## niobium phosphide [P6$_3$/mmc, hexagonal]
PBEsol results
bulk modulus: 147 GPa
measured: NbP (I41md): bulk modulus 207 GPa (synchrotron XRD in a diamond anvil cell)

## CdHg$_2$Se$_3$ [Imm2, orthorhombic]
PBEsol results
bulk modulus: 52 GPa

## TaSTe [F-43m, cubic]
CHGNet 0.3.0 (machine-learned potential) results
remark: doubtful: the cell is unstable against strain in DFT
bulk modulus: 23 GPa

## WZn$_3$ [Pm-3m, cubic]
PBE results
bulk modulus: 169 GPa

## bcc tantalum
PBE results
bulk modulus: 203 GPa
measured: bulk modulus 192 GPa (bcc, Vinet fit, Ar pressure medium, high-pressure XRD)

## Bi$_4$AsO$_4$Br [C2/m, monoclinic]
SevenNet-l3i5 (machine-learned potential) results
bulk modulus: 39 GPa

## wurtzite InN [P63mc]
PBEsol results
bulk modulus: 136 GPa
measured: bulk modulus 125.5 GPa (wurtzite, X-ray diffraction)

## Mg5S3Se2 [Cm]
PET-OMat-S (machine-learned potential) results
bulk modulus: 50 GPa

## Nb$_2$CSi [Pmc2$_1$, orthorhombic]
PET-OMAD-S (machine-learned potential) results
bulk modulus: 164 GPa

## Fe4PtNi3 [C2/m]
SevenNet-0 (machine-learned potential) results
bulk modulus: 145 GPa

## BaInBO3F2 [P-62c]
r2SCAN results
bulk modulus: 71 GPa

## ordered AlSe$_{0.5}$S$_{0.5}$ [R3m, rhombohedral]
SevenNet-0+D3(BJ) (machine-learned potential) results
bulk modulus: 20 GPa

## Mn$_3$Zn$_2$In [P4/mmm, tetragonal]
PET-OMat-S (machine-learned potential) results
bulk modulus: 83 GPa

## Hf$_3$MoN$_4$ [Cmmm, orthorhombic]
r²SCAN+D3(BJ)-ATM results
bulk modulus: 291 GPa

## Al$_6$PAs$_5$ [P3m1, trigonal]
PBEsol results
bulk modulus: 75 GPa

## BaSrHgAs2 [P3m1]
PET-MAD-S 1.6 (machine-learned potential) results
bulk modulus: 40 GPa

## ordered In$_{0.75}$Sc$_{0.25}$N [Pm, monoclinic], in the unit cell of In$_3$AlN$_4$
PBEsol results
bulk modulus: 189 GPa

## SnGe4Si [P3m1]
MACE-MPA-0 (machine-learned potential) results
bulk modulus: 65 GPa

## RhHgPb$_4$ [I422, tetragonal]
PET-OMAD-S (machine-learned potential) results
bulk modulus: 67 GPa

## 1T-tantalum disulfide [P-3m1, trigonal]
PBE+D3(BJ) results
bulk modulus: 53 GPa

## zinc silicon nitride [P3m1, trigonal]
MACE-MPA-0 (machine-learned potential) results
bulk modulus: 165 GPa

## In$_6$PAs$_5$ [Cm, monoclinic]
MACE-MPA-0 (machine-learned potential) results
bulk modulus: 55 GPa

## double perovskite Cs2AgInF6 [Fm-3m]
MACE-MPA-0 (machine-learned potential) results
bulk modulus: 35 GPa

## CoSnSb2 [R3m]
PET-OMat-S (machine-learned potential) results
bulk modulus: 48 GPa